DFT results

* beta-cristobalite silicon(IV) oxide in I-42d, tetragonal: rigid-ion Morse (force field) (remark: doubtful) V/N 17.0 Å3/atom; vs experiment: SiO2 (P3221): volume = 12.57 Å³/atom (diffraction)
* Ba2SrCu3As3 in R32, +1% uniaxial strain along [11-20]: PBEsol V/N 23.4 Å3/atom
* BaCaNbO6Ta in F-43m, cubic, under uniaxial strain of +2% in the [001] direction: r2SCAN volumetric mass density 6.763 g/cm3, mean NN distance 2.183 angstrom, minimum first-shell coordination distance d_min of Ca 2.852 angstrom, longest Ca–neighbour distance in the first coordination sphere 2.887 angstrom, mean lateral strain ε_lat -0.422 %
* ZrMn2 intermetallic in Fd-3m, cubic: MACE-MPA-0 (machine-learned potential) formation energy -0.24 eV/atom; vs experiment: ZrMn2 (P63/mmc): formation enthalpy = -66.6 kJ/mol, or -0.2301 eV/atom (high-temperature drop calorimetry)
* BNaSe2 in I-42d, tetragonal: r2SCAN (remark: doubtful) effective mass of electrons 0.62 m0
* YScTl2Te4 in P2/m: PBEsol (remark: without LO-TO splitting) highest Γ-point phonon frequency 209 1/cm
* GdCu2 in Imma: HSE06 theoretical electronic band gap 0.00 eV
* kyanite (Al2O5Si) in P-1, triclinic, under uniaxial strain of -1.5% in the [010] direction: GW (G0W0@HSE06) theoretical lowest direct band-gap energy E_dir 9.408 eV; vs experiment: unstrained Al2O5Si (kyanite, P-1): band gap = 9.4 eV (300 K, normal-incidence specular reflectance)
* MnTiCl6 (manganese titanium chloride) in R-3, rhombohedral: TASK net magnetic moment μ 0.62 μB/atom
* V2Re7 intermetallic in P-3m1, trigonal: BLYP density of states N(E) averaged over approximately E_F ± 0.2 eV 0.894 states/eV per atom
* Ba2GeO6Ta in P4/mmm, tetragonal: PBEsol bulk elastic modulus 135 GPa
* Mg4SSe3 in Amm2, orthorhombic, +3.6% isotropic strain within the (001) plane: HSE06 unit-cell parameter a 4.301 angstrom, cell parameter along the b axis 8.606 angstrom, unit-cell parameter c 11.11 angstrom, volumetric mass density 2.957 g/cm3, mean NN distance 2.531 angstrom, minimum first-shell coordination distance d_min of Se 2.566 angstrom
* PtLi8 intermetallic in I4/mmm, tetragonal: r2SCAN (remark: doubtful) mean NN distance 2.642 angstrom, unit-cell parameter a 8.661 angstrom, unit-cell parameter c 4.064 angstrom, mean Pt-site bond distance (CN = 12) 2.718 angstrom
* Al4AsGa2N5 in Cm, monoclinic: PET-MAD-S 1.6 (machine-learned potential) Debye temperature from elastic constants 683.5 K
* trizinc dinitride in P-3m1, trigonal: r2SCAN volumetric mass density 6.798 g/cm3, mean NN distance 2.085 angstrom, unit-cell parameter a 3.340 angstrom, unit-cell parameter c 5.667 angstrom, avg. 1NN shell distance (Zn site) 2.184 angstrom; vs experiment: Zn3N2 (cubic, Ia-3): density = 6.22 g/cm³ (298 K)
* Cu3Fe2Co in Pm: PBEsol density of states N(E) averaged over approximately E_F ± 0.2 eV 0.809 states/eV per atom, spin polarization P close to the Fermi level -52.35 %, max. atomic spin moment m_s 2.412 Bohr magnetons